Computed values

MoO6W (P4mm); PBE; lattice constant a 5.331 Å; lattice constant c 4.066 Å; density 5.400 g/cm³; mean distance to the nearest neighbour 1.821 Å; shortest distance from O to its first shell of neighbours 1.714 Å; longest distance from O to its first shell of neighbours 1.913 Å
B2CMo3 (Amm2); r2SCAN; density 8.098 g/cm³; mean distance to the nearest neighbour 1.905 Å; lattice constant a 6.278 Å; lattice constant b 7.628 Å; lattice constant c 5.507 Å; mean distance from the Mo site to its first shell of neighbours 2.311 Å
PtCoOSe (R3m), +1.5% uniaxial strain along [1-100]; PBE; mean transverse strain -0.427 %
Cu (Fm-3m), +2% uniaxial strain along [111]; GFN1-xTB (tight binding); volume 14 Å³ per atom; vs expt.: unstrained Cu (Fm-3m): volume = 11.83 Å³/atom (diffraction)
Cd4MnSe5 (R3m); revPBE; largest spin moment on one atom 4.198 μB
Sr2Hg4TlIn (R-3m), -2.4% uniaxial strain along [0001]; MACE-MPA-0 (machine-learned potential); energy relative to the unstrained cell 2.124 meV/atom; uniaxial stress, positive in tension -1.054 GPa
CuO (P42/mmc); PBE; volume 11 Å³ per atom; vs expt.: CuO (C2/c): volume = 10.13 Å³/atom (diffraction)
LiYNCl (R3m); GW (G0W0 from PBE); computed band gap 4.8 eV
wurtzite OZn (P63mc), -2.4% (0001) biaxial strain; PBEsol (remark: without LO-TO splitting); highest zone-center phonon 557 cm⁻¹; vs expt.: unstrained OZn (P63mc): highest zone-centre phonon = 551.7 cm⁻¹ (single crystal, 10 K, inelastic neutron scattering)
F8GaK4Li (C2/m); PBE; electron effective mass 0.76 electron masses
GaIn3S6 (R3), -3% (0001) biaxial strain; PBEsol; hole mass (harmonic mean over directions) 0.560 m_e; energy relative to the unstrained cell 20.91 meV/atom; mean in-plane stress, positive in tension -5.290 GPa
β-Ge3N4 (P63/m); PBE; electron effective mass 0.23 electron masses